We ran SG4 on ordered Ge$_{0.25}$Si$_{0.75}$ (P$\bar{3}$m1) and found that its V/N is 20 A^3/atom.
When Ge$_{2}$Si (I4/mcm) is calculated with LDA, the V/N is 17 A^3/atom.
We ran GGA-PBEsol on Sc8Zr2MgZn (I4/mmm) and found that its V/N is 22 A^3/atom.
When delafossite PdCoO$_{2}$ (+1% uniaxial strain along [0001]) is calculated with GGA-PBEsol, the V/N is 10 A^3/atom.
When Rb$_{2}$HfCl$_{2}$Br$_{4}$ (C2/m) is calculated with GGA-PBEsol, the V/N is 32 A^3/atom.
We ran MACE-MPA-0 (machine-learned potential) on SrCaZrPbO₆ (R3, rhombohedral) (uniaxial [11̄00] strain of -0.8%) and found that its V/N is 15 A^3/atom.
We ran HSE on CrRh$_{2}$ (P6$_{3}$/mmc) and found that its V/N is 13 A^3/atom.
When HfNi$_{4}$Ga (Cmmm) is calculated with r2SCAN+SOC, the V/N is 13 A^3/atom.
When Co$_{4}$PtNi (P6/mmm) is calculated with GGA-PBEsol, the V/N is 11 A^3/atom.
When Ca$_{2}$MgO$_{3}$ (P$\bar{3}$m1) is calculated with rigid-ion Morse (force field), the V/N is 12 A^3/atom.
When CoGe2 (Cmce) (-0.75% biaxial strain in the (001) plane) is calculated with GGA-PBEsol, the V/N is 14 A^3/atom.
When Sr3NBi (Pm-3m) is calculated with PET-OMAD-S (machine-learned potential), the V/N is 28 A^3/atom.
We ran r²SCAN on AuGeTe$_{4}$ (C2/m) (-2.4% biaxial strain in the (010) plane) and found that its V/N is 26 A^3/atom.
We ran r²SCAN on MgCdPd3Si (R3m) (+1.6% uniaxial strain along [1-100]) and found that its V/N is 16 A^3/atom.
When zincblende zinc telluride is calculated with PET-OMat-S (machine-learned potential), the V/N is 30 A^3/atom. As measured, it has a volume of 28.22 Å³/atom (diffraction).
When Cd$_{3}$Hg$_{3}$Se$_{5}$Te (P3m1) is calculated with Stillinger-Weber (force field), the V/N is 29 A^3/atom.